[PBEsol] Ti6BP2 (space group P-62m, no. 189): mean atomic volume = 14 Å^3/atom
[PET-OMat-S+D3(BJ) (machine-learned potential)] Ba2PbBr3I3 (space group P-62m): mean atomic volume = 35 Å^3/atom
[PET-OMat-S (machine-learned potential)] Ga3In2P5 (space group I-4m2, no. 119): mean atomic volume = 23 Å^3/atom
[r2SCAN] ZnAg4La5 (space group P4/mmm, no. 123): mean atomic volume = 27 Å^3/atom
[r2SCAN+D3(BJ)] CuSe2Cl (space group P2_1/c, no. 14): mean atomic volume = 23 Å^3/atom
[r2SCAN] RuCs4O4 (space group I4/m, no. 87) (remark: not the ground state): mean atomic volume = 25 Å^3/atom
[PET-MAD-S 1.6 (machine-learned potential)] CSi3 (space group Cmme, no. 67): mean atomic volume = 16 Å^3/atom
[HISS] Hf6GaSb2 (space group P-62m): mean atomic volume = 21 Å^3/atom
[PBEsol] Ga4In5Zn (space group C2/m, no. 12): mean atomic volume = 22 Å^3/atom
[r2SCAN+D3(BJ)] Sn2NbS4Se2 (space group C2/m, no. 12): mean atomic volume = 23 Å^3/atom
[PET-OMat-S (machine-learned potential)] Sr3In4Ge2 (space group C2/m): mean atomic volume = 29 Å^3/atom
[SevenNet-l3i5 (machine-learned potential)] HfSi3O8 (space group Immm): mean atomic volume = 9 Å^3/atom
[rVV10] HfTa2Se6 (space group C2/m): mean atomic volume = 24 Å^3/atom
[MEAM (force field)] Al2Fe3 (space group Fdd2, no. 43): mean atomic volume = 13 Å^3/atom
[PET-OMat-S+D3(BJ) (machine-learned potential)] Zr2S3Se (space group C2/m): mean atomic volume = 23 Å^3/atom
[r2SCAN] Na3Ag2AuC6 (space group C2/m): mean atomic volume = 18 Å^3/atom
[HSE12s] KCsH2Br4 (space group I422, no. 97): mean atomic volume = 33 Å^3/atom
[rVV10] Mn3RhSe8 (space group P-3m1, no. 164): mean atomic volume = 21 Å^3/atom
[HSE06] PtPdFe2Hf4Sb4 (space group I-4, no. 82): mean atomic volume = 20 Å^3/atom
[PBEsol] Heusler GaNi2Zr (space group Fm-3m, no. 225): mean atomic volume = 14 Å^3/atom [lab value: volume = 14.21 Å³/atom (diffraction)]
[r2SCAN] MoPtNi6 (space group Fmmm): mean atomic volume = 12 Å^3/atom
[PBEsol] Pd4AsN7 (space group R3): mean atomic volume = 11 Å^3/atom
[PBEsol] Pt3Rh2Cr (space group Cm, no. 8): mean atomic volume = 14 Å^3/atom
[rVV10] Sn2Se3Te (space group Pmn2_1, no. 31) (remark: doubtful: it relaxed to a cell whose proportions differ from the given one's by over 8%): mean atomic volume = 28 Å^3/atom